Computed values

Task: estimate the PET-MAD-S 1.6 (machine-learned potential) result for GaAlPSb [Pmm2] (remark: without LO-TO splitting).
Answer: highest-frequency Γ mode without LO–TO splitting 394 cm-1

Q: What does DFT (r2SCAN) give for Ba5Bi2OTe [#123] (remark: without LO-TO splitting)?
A: The highest-frequency Γ mode without LO–TO splitting is 210 cm-1.

Task: estimate the MACE-MPA-0 (machine-learned potential) result for MgCu3B [Pm-3m] (remark: without LO-TO splitting).
Answer: highest-frequency Γ mode without LO–TO splitting 567 cm-1

Q: What does DFT (PBEsol) give for HfAu3 [#139] (remark: without LO-TO splitting)?
A: The highest-frequency Γ mode without LO–TO splitting is 146 cm-1.

Q: What does hybrid DFT (HSE06) give for HfZrZnIn [#99] (remark: without LO-TO splitting)?
A: The highest-frequency Γ mode without LO–TO splitting is 187 cm-1.

Task: estimate the PET-OMat-S+D3(BJ) (machine-learned potential) result for ordered AlP0.75Sb0.25 [#38] (remark: without LO-TO splitting).
Answer: highest-frequency Γ mode without LO–TO splitting 435 cm-1

Task: estimate the rigid-ion Morse (force field) result for Ca2GeO4 [Pbam] (remark: without LO-TO splitting).
Answer: highest-frequency Γ mode without LO–TO splitting 789 cm-1

Task: estimate the hybrid DFT (HSE06) result for Sc2Ru3In [#65] (remark: without LO-TO splitting).
Answer: highest-frequency Γ mode without LO–TO splitting 260 cm-1

Task: estimate the DFT (PBEsol) result for ordered Ga0.8Al0.2P0.8As0.2 [#44] ((010) biaxial strain, ε = -0.8%) (remark: without LO-TO splitting).
Answer: highest-frequency Γ mode without LO–TO splitting 452 cm-1

Task: estimate the r2SCAN+D3(BJ) result for moissanite-6H (SiC) (remark: without LO-TO splitting).
Answer: highest-frequency Γ mode without LO–TO splitting 965 cm-1
When SiC (3C (zinc blende), F-43m) is measured, the highest zone-centre phonon is 797.5 cm⁻¹ (292 K, FTIR reflectance).

Task: estimate the DFT (PBEsol) result for K2MgSnS4 [#121] (remark: without LO-TO splitting).
Answer: highest-frequency Γ mode without LO–TO splitting 365 cm-1

Q: What does vdW-DF3-opt2 give for CsYCdI6 [#149] (remark: doubtful: it relaxed to a cell whose proportions differ from the given one's by over 8%; without LO-TO splitting)?
A: The highest-frequency Γ mode without LO–TO splitting is 169 cm-1.

Task: estimate the DFT (r2SCAN) result for K2RbYI6 [#146] (remark: without LO-TO splitting).
Answer: highest-frequency Γ mode without LO–TO splitting 156 cm-1

Q: What does DFT (PBEsol) give for Zr2CSn [R-3m] (remark: without LO-TO splitting)?
A: The highest-frequency Γ mode without LO–TO splitting is 576 cm-1.

Q: What does DFT (r2SCAN) give for Pd2AgAl [#123] (remark: without LO-TO splitting)?
A: The highest-frequency Γ mode without LO–TO splitting is 328 cm-1.

Q: What does DFT (r2SCAN) give for MgAs2O6 [#162] (-0.8% uniaxial strain parallel to [11-20]) (remark: without LO-TO splitting)?
A: The highest-frequency Γ mode without LO–TO splitting is 757 cm-1.

Q: What does SevenNet-l3i5 (machine-learned potential) give for LaPdZn2 [#160] (remark: without LO-TO splitting)?
A: The highest-frequency Γ mode without LO–TO splitting is 190 cm-1.

Task: estimate the rev-vdW-DF2 result for 3R-WS2 (at a pressure of 0.5 GPa) (remark: without LO-TO splitting).
Answer: highest-frequency Γ mode without LO–TO splitting 426 cm-1
When WS2 (P63/mmc) is measured, the highest zone-centre phonon is 438 cm⁻¹ (at 300 K, by infrared reflectance, on a pressed pellet).

Task: estimate the DFT (r2SCAN) result for Na2CaHfTe4 [#10] (at a pressure of 6 GPa) (remark: without LO-TO splitting).
Answer: highest-frequency Γ mode without LO–TO splitting 244 cm-1

Q: What does DFT (r2SCAN) give for CaPdSb2O6 [#146] (remark: without LO-TO splitting)?
A: The highest-frequency Γ mode without LO–TO splitting is 725 cm-1.

Task: estimate the PET-MAD-S 1.6 (machine-learned potential) result for V5W4 [#164] (remark: without LO-TO splitting).
Answer: highest-frequency Γ mode without LO–TO splitting 261 cm-1

Task: estimate the DFT (r2SCAN) result for ordered In0.2Ga0.4Al0.4As [#44] (remark: without LO-TO splitting).
Answer: highest-frequency Γ mode without LO–TO splitting 384 cm-1

Q: What does r2SCAN+D3(BJ) give for TiP2O6F2 [#164] ((0001) biaxial strain, ε = -0.75%) (remark: without LO-TO splitting)?
A: The highest-frequency Γ mode without LO–TO splitting is 1188 cm-1.

Q: What does DFT (r2SCAN) give for Sn3Pb3S2Se4 [#5] ((010) biaxial strain, ε = +1%) (remark: without LO-TO splitting)?
A: The highest-frequency Γ mode without LO–TO splitting is 186 cm-1.

Q: What does DFT (r2SCAN) give for SrAuBi [#187] (remark: without LO-TO splitting)?
A: The highest-frequency Γ mode without LO–TO splitting is 127 cm-1.

Q: What does PET-OMat-S (machine-learned potential) give for LaPdBi2 [#129] (remark: without LO-TO splitting)?
A: The highest-frequency Γ mode without LO–TO splitting is 125 cm-1.

Q: What does MACE-MPA-0 (machine-learned potential) give for YScIn2N4 [#166] (remark: without LO-TO splitting)?
A: The highest-frequency Γ mode without LO–TO splitting is 491 cm-1.

Task: estimate the PET-OMat-S (machine-learned potential) result for PtNi2Co3 [#123] (keeping the PtNi2Al3 lattice) (remark: without LO-TO splitting).
Answer: highest-frequency Γ mode without LO–TO splitting 204 cm-1

Task: estimate the MACE-MPA-0 (machine-learned potential) result for NaAg4Br5 [#139] (remark: without LO-TO splitting).
Answer: highest-frequency Γ mode without LO–TO splitting 147 cm-1

Task: estimate the DFT (r2SCAN) result for BaAu2P2 [#11] (remark: doubtful: this method may have relaxed the cell to another structure than the given one; without LO-TO splitting).
Answer: highest-frequency Γ mode without LO–TO splitting 273 cm-1

Task: estimate the hybrid DFT (HSE06) result for CrB-type VB [#63] ((100) biaxial strain, ε = +1.2%) (remark: without LO-TO splitting).
Answer: highest-frequency Γ mode without LO–TO splitting 755 cm-1

Task: estimate the MACE-MPA-0 (machine-learned potential) result for PbB2GeO6 [#148] (remark: without LO-TO splitting).
Answer: highest-frequency Γ mode without LO–TO splitting 1163 cm-1